DFT results

Pt5InGe in P4/mmm by PBEsol => phonon-limited resistivity at 300 K 18 μΩ cm
double perovskite strontium aluminum niobate, -0.5% biaxial strain in the (110) plane by r2SCAN => density 5.540 g/cm³, mean distance to the nearest neighbour 2.079 Å, shortest distance from Nb to its first shell of neighbours 1.975 Å, longest distance from Nb to its first shell of neighbours 1.980 Å, strain normal to the (110) plane 0.302 %
NaLaTe2 in R3m by PET-MAD-S 1.6 (machine-learned potential) => lowest optical phonon at the zone centre (negative if imaginary) 77.19 cm⁻¹, mean lattice thermal conductivity at 300 K 1.434 W/(m K), lattice thermal conductivity across the c axis at 300 K 1.692 W/(m K), lattice thermal conductivity along the c axis at 300 K 0.919 W/(m K), mean lattice thermal conductivity at 300 K with a single isotope of each element 1.441 W/(m K)
IrRh2Al3 in Cmmm by HSE06 => calculated band gap 0.0 eV
LaScPt2Zn in I-4m2 by PET-OMAD-S (machine-learned potential) => lowest optical phonon at the zone centre (negative if imaginary) 65.29 cm⁻¹
Sr3Ti2HfO9 in P-3m1 by r2SCAN+D3(BJ)-ATM => energy of formation -3.5 eV/atom
TiZrWN3 in P-6 by PBEsol => density of states within about 0.2 eV of the Fermi level 0.519 states/eV per atom, shear modulus (Hill average) 191.2 GPa, Young's modulus (Hill average) 474.0 GPa, elastic constant C11 532.1 GPa, elastic constant C12 206.2 GPa, elastic constant C13 124.2 GPa
TaCr2Mn in F-43m by PET-OMat-S (machine-learned potential) => volume 13 Å³/atom
Si5C3Ge2 in I-4m2, +1.6% biaxial strain in the (001) plane, other dimensions held by HSE06 (remark: doubtful) => energy relative to the unstrained cell 6.062 meV/atom
NaO2Cl in C2/c, -0.5% uniaxial strain along [001] by PBEsol (remark: without LO-TO splitting) => top optical phonon 836 cm-1
4H hexagonal metallic silver by TM => density of states within about 0.2 eV of the Fermi level 0.276 states/eV per atom, mean Fermi velocity 13.40 10⁵ m/s
InGa2P3 in Cmc2_1, +2.4% biaxial strain in the (100) plane by PET-MAD-S 1.6 (machine-learned potential) => energy relative to the unstrained cell 12.27 meV/atom, mean in-plane stress, positive in tension 3.641 GPa
HfTe4 in P4/mcc by PBEsol => volume 30 Å³/atom
CaMg3Se4 in Cm, at 2 GPa by HSE06 => volume 25 Å³/atom
GeSi5 in C2/m by r2SCAN (remark: without LO-TO splitting) => top optical phonon 507 cm-1
ScZrAu6 in P4/mmm, on the lattice of ScZrRh6 by vdW-DF3-opt1 => density of states within about 0.2 eV of the Fermi level 0.867 states/eV per atom
InAlPSb in R3m, +2.4% uniaxial strain along [1-100] by MACE-MPA-0 (machine-learned potential) => energy relative to the unstrained cell 2.933 meV/atom, uniaxial stress, positive in tension 1.425 GPa
Cu2TlInSe4 in I-4 by LDA => calculated band gap 0.0 eV
HfNb3S8 in C2/m by r2SCAN+D3(BJ) => density 4.939 g/cm³, mean distance to the nearest neighbour 2.483 Å, lattice constant a 11.78 Å, lattice constant b 6.858 Å, lattice constant c 8.364 Å, β of the conventional cell 134.7 °
MgCu2SiTe4 in I-42m by PET-OMAD-S (machine-learned potential) (remark: without LO-TO splitting) => top optical phonon 351 cm-1
Ta2Mo in P4/mmm by r2SCAN+SOC => volume 17 Å³/atom
Sr2Sb2O2S3 in C2/m by LDA => hole mass (harmonic mean over directions) 0.588 m_e
Fe2Al3 in P-3m1, on the lattice of Fe2Ga3 by PET-OMat-S (machine-learned potential) => lowest optical phonon at the zone centre (negative if imaginary) 108.6 cm⁻¹
Cu2GeS3 (copper germanium sulphide) in Imm2 by r2SCAN+rVV10 => volume 18 Å³/atom
BeZnGe2As4 in I-4 by PET-OMat-S (machine-learned potential) => bulk modulus 63 GPa
ZnCd2Se3 in P3m1, -1% uniaxial strain along [0001] by RS-DDH => calculated smallest direct gap 1.683 eV; vs observed: unstrained ZnCd2Se3 (alloy, P63mc): band gap = 1.99 eV (295 K, photoluminescence)
In5As3SO2 in Pmm2, +1.6% uniaxial strain along [100] by PBEsol => energy relative to the unstrained cell 1.444 meV/atom, uniaxial stress, positive in tension 1.107 GPa
Zn4Se3Te in R3m by mBJ => mean electron mass 0.19 m_e
SrV2O6 (strontium metavanadate) in C2/m by PBEsol => static permittivity 11
CaAl3Zn in I4mm by r2SCAN => density 3.141 g/cm³, mean distance to the nearest neighbour 2.666 Å, lattice constant a 4.162 Å, lattice constant c 11.38 Å, mean distance from the Al site to its first shell of neighbours 2.767 Å
SrCdAsI in R-3m, +2% biaxial strain in the (0001) plane, other dimensions held by PET-OMat-S+D3(BJ) (machine-learned potential) => energy relative to the unstrained cell 5.580 meV/atom, mean in-plane stress, positive in tension 1.332 GPa
NiAs-type scandium monotelluride in P6_3/mmc by PET-OMAD-S (machine-learned potential) (remark: without LO-TO splitting) => top optical phonon 215 cm-1